Simulation summary

At the DFT (r2SCAN) level, Ti_{Sc} in GaRuZrSc (P4mm) (substituted fraction x = 1/8) shows a lattice constant a of 3.252 Å, a lattice constant c of 6.664 Å, a mean distance from the doped site to its 14 nearest neighbours of 2.980 Å and a change in volume per atom of -0.934 %. According to DFT (LDA), a neutral Sb vacancy (site 3 of 3) in a sheet of BiSb3SeTe5 (20-atom cell, from the pure elements) (remark: doubtful: it includes the strain energy of another functional's geometry) has a formation energy of 1.7 eV. According to DFT (PBEsol), Sn substituting for Si in Fe5Si (P-3m1) (1 in 6) has a net spin moment of the cell of 57.44 μB and a largest spin moment on one atom of 2.396 μB. According to DFT (PBEsol), La₄SSe₅(100) (Immm) (6.5 Å thick layer) has a surface energy of 0.9 J/m². At the DFT (r2SCAN) level, Al₂PdPt₈(001) (C2/m) (11.9 Å thick layer) shows a density of states within about 0.2 eV of the Fermi level of 0.784 states/eV per atom. According to DFT (r2SCAN), ZrHf₂Ba₃P₆ (C2/m) has a mean distance from Zr to its 6 nearest neighbours of 2.708 Å and a mean distance from Hf to its 6 nearest neighbours of 2.687 Å. When Cu3SbS4 (I-42m) is measured, the volume is 19.49 Å³/atom (diffraction). At the DFT (PBEsol) level, Cu₃SbS₄ (Fmm2) shows a volume of 19 Å³ per atom. At the DFT (LDA) level, Cd₄NaAs₃(112̄0) (R3̄m) (11.1 Å thick layer) shows a density of states within about 0.2 eV of the Fermi level of 0.088 states/eV per atom. At the PET-MAD-S 1.6 (machine-learned potential) level, Li_{Mg} in Rh₂Mg₂Sr (I4/mmm) (substituted fraction x = 1/10) shows a substitution energy of 0.8 eV. According to hybrid DFT (HSE06), NiCo₂Rh (P4mm) (remark: doubtful: it includes the strain energy of another functional's geometry) has a formation energy of -0.1 eV per atom. According to hybrid DFT (HSE06), a two-dimensional (2D) nanosheet of InSbO₃ has an ionization energy of 6.3 eV. According to DFT (PBEsol), Pd₄SiP(110) (I4₁/amd) (4.0 Å thick layer) has a calculated band gap of 0.0 eV. At the DFT (r2SCAN) level, a slab cut parallel to the (001) plane of Au₂Sr₃Ge₂ (roughly 14 angstroms thick, using the ordered phase's crystallographic axes, outermost strontium atoms replaced by barium) shows a density of states within about 0.2 eV of the Fermi level of 0.831 states/eV per atom. According to DFT (r2SCAN), Se_{Pd}⁰ in BiPdSe (P3m1) (27-atom supercell) has a density of states within about 0.4 eV of the Fermi level of 0.433 states/eV per atom. According to DFT (r2SCAN), Vac_{As}⁰ (next to 1 Al and 3 Ga) in AlGa₄As₃Sb₂ (Cm) (30-atom supercell) has a mean outward shift of the defect site's first shell of neighbours of -0.200 Å and a largest shift of a host atom of 0.605 Å. At the DFT (PBEsol) level, MgMnIn4Se5S3 (P1) shows a density of 5.107 g/cm³, a mean distance to the nearest neighbour of 2.561 Å, a lattice constant a of 7.754 Å, a lattice constant b of 7.765 Å, a lattice constant c of 7.769 Å and a mean distance from S to its 4 nearest neighbours of 2.586 Å.